How well do first-principles methods describe Rb2MnSe2 (Ibam)?

Volume: calculated: PET-OMat-S (machine-learned potential) 34.24 Å³/atom; SevenNet-l3i5 (machine-learned potential) 34.56 Å³/atom; hybrid DFT (HSE06) 33.72 Å³/atom; r2SCAN+rVV10 32.16 Å³/atom; DFT (PBEsol) 31.66 Å³/atom; DFT (r2SCAN) 33.03 Å³/atom; DFT (PBE) 34.12 Å³/atom | lab: 33.13 Å³/atom (diffraction)